PtNiCu₂ (C2/m, monoclinic), +3% (010) biaxial strain
functional: PET-OMat-S (machine-learned potential)
volume per atom: 13.1 Å³ per atom

CoPtNi (P3m1, trigonal)
functional: DFT (PBEsol)
volume per atom: 12.3 Å³ per atom

ZrHf2NbSi4 (Pmmm)
functional: vdW-DF-cx
volume per atom: 17.1 Å³ per atom

Tb₆Gd₂Ir₅C₁₂ (C2/m, monoclinic)
functional: PBE+U
volume per atom: 15.3 Å³ per atom

MnNiP₂S₆ (C2, monoclinic), -2.4% (001) biaxial strain
functional: rev-vdW-DF2
volume per atom: 18.3 Å³ per atom

WMoS2Se2 (P-6m2)
functional: CHGNet 0.3.0+D3(BJ) (machine-learned potential)
volume per atom: 18.7 Å³ per atom

BaTiO3 (Amm2)
functional: DFT (PBE)
volume per atom: 13.7 Å³ per atom
lab value: volume 12.87 Å³/atom (diffraction)

LaNi₂Zn (P6₃/mmc, hexagonal), +3% (101̄0) biaxial strain
functional: DFT (PBE)
volume per atom: 17.2 Å³ per atom